Computed values

Formula & Space group & Case & experiment & Theory & Remark & V/N [Å³/atom] \\
\hline
vanadium niobium oxide (VNbO$_{4}$) & Cmmm & -2.4% strain applied along the [100] axis & - & SevenNet-0 (machine-learned potential) & - & 12 \\
CaZn$_{2}$ intermetallic & Imma & under 1 GPa & - & PBEsol & - & 20 \\
zirconium titanium selenide (ZrTiSe$_{4}$) & P$\bar{4}$m2 & under 1 GPa & ZrTiSe4 (P2/m) at ambient pressure: volume = 23.13 Å³/atom (diffraction) & PBEsol & - & 22 \\
Sr2HfFeO6 & Fm-3m & no spin & - & r2SCAN & - & 12 \\
tantalum sulfide (Ta$_{2}$S$_{5}$) & Cmmm & - & - & PBE & - & 25 \\
cobalt nickel oxide (CoNiO$_{2}$) & R$\bar{3}$m & under biaxial strain of +1.2% in the (11$\bar{2}$0) plane & - & SevenNet-l3i5 (machine-learned potential) & doubtful: it relaxed to a cell whose proportions differ from the given one's by over 8% & 10 \\
GeSb$_{2}$Se$_{2}$Te$_{2}$ & R$\bar{3}$m & under biaxial strain of +3% in the (0001) plane & - & r2SCAN & - & 28 \\
FePt$_{2}$Ni intermetallic & P4/mmm & - & - & PET-OMat-S (machine-learned potential) & - & 14 \\
Sn$_{3}$MoS$_{7}$Te & R3m & - & - & PBE & - & 25 \\
Nb (niobium) & - & - & volume = 17.98 Å³/atom (diffraction) & PBEsol & - & 17 \\
zinc-blende boron phosphide & F$\bar{4}$3m & -1% strain applied along the [111] axis & unstrained BP (F-43m): volume = 11.68 Å³/atom (diffraction) & GFN1-xTB (tight binding) & - & 12 \\
VGeSi & P4mm & - & - & PBEsol & - & 13 \\